Calculated properties

With r2SCAN+rVV10, we obtain for SrLaTaO5 (C2) an enthalpy of formation of -3.5 eV/atom.

With r2SCAN+rVV10, we obtain for Rb4PdC16Br6 (Cm) a shear modulus of 35 GPa and a Young modulus of 86 GPa.

Calculations on Co3Pt (Pmmn) with r2SCAN yield a computed band gap of 0.0 eV.

Calculations on Tl2CoF4 (C2/m) with r2SCAN+U yield a V/N of 17 Å³ per atom.

With PBE, we obtain for D022 VPt3 (I4/mmm) a maximum magnetic moment on an individual atom of 0.86 Bohr magnetons, a saturation magnetization of 0.00 T, a magnitude of the spin polarization at the Fermi level of 0.0 % and an energy gain of the FM state over the most stable alternative spin configuration of -11 meV per magnetic atom. In the lab, it shows a saturation moment per atom of 0.025 μB (4.2 K, high-field magnetization to 150 kOe). In the lab, VPt3 (phase not stated) shows an ordered moment of 1 μB (for V, 1.7 K, atomically ordered).

Calculations on KV2O4 (Pmmn) with r2SCANh yield a V/N of 13 Å³ per atom.

With PBE, we obtain for Gd2MoO6 (P-1) a V/N of 13 Å³ per atom.

With r2SCAN, we obtain for NiPtSe2 (P4_2/m) an enthalpy of formation of -0.3 eV/atom.

With r2SCAN, we obtain for KLaGeSe4 (P2_1) a net magnetization of 0.0 Bohr magnetons per atom.

With r2SCAN, we obtain for YGaF6 (Fm-3m) a volumetric mass density of 3.39 g cm⁻³ and an energy of cohesion of 5.18 eV/atom.

Calculations on Cu2MgS2 (P-3m1) with r2SCAN yield a V/N of 15 Å³ per atom.

Calculations on HfZnP2 (P3m1) with HSE06 yield a volumetric mass density of 6.45 g cm⁻³ and an energy relative to competing phases of 132 meV atom⁻¹.

Calculations on MnPd2F6 (P42/mnm) with r2SCAN+U yield a maximum altermagnetic spin splitting of 0.28 eV, an average AM spin splitting of 0.038 eV and an energy of the lowest non-altermagnetic order relative to the lowest altermagnetic order of 6.8 meV per magnetic atom.

Calculations on RbNaFe2O4 (P2_1) with r2SCAN yield a V/N of 15 Å³ per atom.

Calculations on Ni3Fe3Se5S3 (R3m) with r2SCAN yield a volumetric mass density of 5.46 g cm⁻³, an energy relative to competing phases of 9 meV atom⁻¹, an energy of cohesion of 3.96 eV/atom and a DOS at the Fermi level of 0.31 per eV per atom.

With HSE06, we obtain for RbSnAs (P6_3mc) a computed band gap of 0.7 eV.

Calculations on Ti7S12 (P-1) with r2SCAN yield an enthalpy of formation of -1.6 eV/atom.

Calculations on Rb2MgI4 (I4/mmm) with r2SCAN yield a net magnetization of 0.0 Bohr magnetons per atom.

With r2SCAN, we obtain for Co4AlP3 (Pc) an enthalpy of formation of -0.5 eV/atom.

Calculations on CsAlSbCl7 (P3m1) with PBE yield an enthalpy of formation of -1.5 eV/atom.

With r2SCAN, we obtain for Co4SiP (P4/mmm) a V/N of 11 Å³ per atom.

Calculations on He2MnMoF6 (Fm-3m) with r2SCAN yield an energy gain of the FM state over the most stable alternative spin configuration of -13 meV per magnetic atom.

Calculations on RbCoF4 (P4/mmm) (transition: Néel) with PBE+U linear response yield a Curie-Weiss temperature from linear response of -491 K, a magnon band width W_mag (linear-response method) of 72 meV and a spin-wave velocity v_sw from linear-response theory of 29.7 km s⁻¹.

With PBE, we obtain for BaYbY2O5 (Cmcm) a maximum magnetic moment on an individual atom of 0.10 Bohr magnetons, a saturation magnetization of 0.01 T, a magnitude of the spin polarization at the Fermi level of 82 % and an energy gain of the FM state over the most stable alternative spin configuration of 3 meV per magnetic atom.

Calculations on Ba2TmBiO6 (R-3) with PBE (remark: 4f moments left out) yield a net magnetization of 0.0 Bohr magnetons per atom.

With r2SCANh, we obtain for Cu2GaAlSe4 (I-4) a computed direct band gap of 1.71 eV and a volumetric mass density of 5.17 g cm⁻³.

With PBEsol, we obtain for AgAu2RhO4 (C2/m) a volumetric mass density of 10.04 g cm⁻³ and a DOS at the Fermi level of 0.59 per eV per atom.

With HSEsol, we obtain for Sr2SiSe4 (Pnma) a computed direct band gap of 3.37 eV, a volumetric mass density of 3.96 g cm⁻³ and an energy relative to competing phases of 25 meV atom⁻¹.

Calculations on TlCoCl3 (R-3c) (transition: Néel) with r2SCAN+U fit to orders, mean field yield a T_N^MF (total-energy mapping) of 276 K.

With r2SCAN, we obtain for CuMgVO4 (Cmcm) a computed direct band gap of 1.55 eV.

Calculations on cubic double perovskite Pb2MgWO6 with HSE06 yield a computed band gap of 3.5 eV.

With r2SCAN, we obtain for Na3FeAgH6 (R-3m) a net magnetization of 0.0 Bohr magnetons per atom.